DFT results

Task: estimate the r2SCAN+rVV10 result for ZnNiO3 in R-3.
Answer: average volume per atom 9.3 Å3/atom

Q: What does r²SCAN give for SrV2O6 in Pbcn?
A: The average volume per atom is 12.3 Å3/atom.
In the lab, SrV2O6 (Pnma) shows a volume of 12.49 Å³/atom (diffraction).

Q: What does r²SCAN give for Ni12Zn3GaN3 in R-3m?
A: The average volume per atom is 10.5 Å3/atom.

Q: What does r2SCANh give for ordered OsTe1.5Se0.5 in P21?
A: The average volume per atom is 21.0 Å3/atom.

Q: What does r²SCAN give for CaMn2B2C in I4/mmm?
A: The average volume per atom is 12.6 Å3/atom.

Task: estimate the r²SCAN result for Ta4Sn2C3 in P-3m1.
Answer: average volume per atom 15.9 Å3/atom

Task: estimate the r2SCAN+rVV10 result for RaThSbS in P4/nmm.
Answer: average volume per atom 33.2 Å3/atom

Q: What does r2SCAN+rVV10 give for high-pressure monoclinic NbS3?
A: The average volume per atom is 18.9 Å3/atom.

Q: What does r2SCAN+rVV10 give for Mg3TeSe2 in Imm2?
A: The average volume per atom is 28.3 Å3/atom.

Q: What does r2SCAN+U give for KNi4O8 in R-3m?
A: The average volume per atom is 13.6 Å3/atom.

Q: What does r2SCAN+rVV10 give for Ba5W4O15 in P-3m1?
A: The average volume per atom is 13.6 Å3/atom.

Q: What does r2SCAN+rVV10 give for Ba2SF2 in P-3m1?
A: The average volume per atom is 24.6 Å3/atom.

Task: estimate the r²SCAN result for Cu2CdGeSeS3 in Cm.
Answer: average volume per atom 20.6 Å3/atom

Task: estimate the r2SCAN+rVV10 result for CsHf2Te3Se in P21/m.
Answer: average volume per atom 35.0 Å3/atom

Q: What does r²SCAN give for CoSn2 in I4/mcm?
A: The average volume per atom is 18.1 Å3/atom.
As measured, it has a volume of 18.42 Å³/atom (diffraction).

Q: What does r²SCAN give for Ta7Ru16Al9 in Fm-3m?
A: The average volume per atom is 14.4 Å3/atom.

Q: What does r²SCAN give for CaTi2O5 in Pnma?
A: The average volume per atom is 13.8 Å3/atom.

Q: What does r2SCAN+rVV10 give for Al7Ge2P7 in R3m?
A: The average volume per atom is 20.8 Å3/atom.

Q: What does r²SCAN give for ZrCoNiAl in F-43m?
A: The average volume per atom is 14.2 Å3/atom.

Task: estimate the r2SCAN+rVV10 result for GdBi17As6Te17S in P1.
Answer: average volume per atom 33.3 Å3/atom

Q: What does r²SCAN give for Ti4Co4SnSb3H in Cm?
A: The average volume per atom is 15.7 Å3/atom.

Q: What does r2SCAN+rVV10 give for PbO in Aem2?
A: The average volume per atom is 19.1 Å3/atom.
In the lab, PbO (P4/nmm) shows a volume of 19.67 Å³/atom (182 K, diffraction).

Q: What does r2SCAN+rVV10 give for HfSiSe in I4/mmm?
A: The average volume per atom is 18.7 Å3/atom.
Experiment gives HfSiSe (P4/nmm) a volume of 18.27 Å³/atom (diffraction).

Q: What does r²SCAN give for Ba2AgGaO4 in P4/mmm?
A: The average volume per atom is 16.5 Å3/atom.

Q: What does r2SCAN+U give for Cu13O7 in P-1?
A: The average volume per atom is 12.7 Å3/atom.

Q: What does r²SCAN give for Ta3P4 in Imm2?
A: The average volume per atom is 16.2 Å3/atom.

Q: What does r²SCAN give for Cr2VMo2O12 in Pbcn?
A: The average volume per atom is 15.3 Å3/atom.

Task: estimate the r2SCAN+U result for Ge2MoO6 in P42/mnm.
Answer: average volume per atom 10.1 Å3/atom

Task: estimate the r²SCAN result for Ni2InRuO6 in R3.
Answer: average volume per atom 10.6 Å3/atom

Task: estimate the r2SCAN+rVV10 result for BaFe2Se3 in Pm.
Answer: average volume per atom 24.7 Å3/atom
When BaFe2Se3 (Pnma) is measured, the volume is 25.21 Å³/atom (300 K, diffraction).

Q: What does r2SCAN+rVV10 give for SrIn2(P2S6)2 in P2?
A: The average volume per atom is 24.0 Å3/atom.

Task: estimate the r²SCAN result for PtGa in P4/mmm.
Answer: average volume per atom 14.9 Å3/atom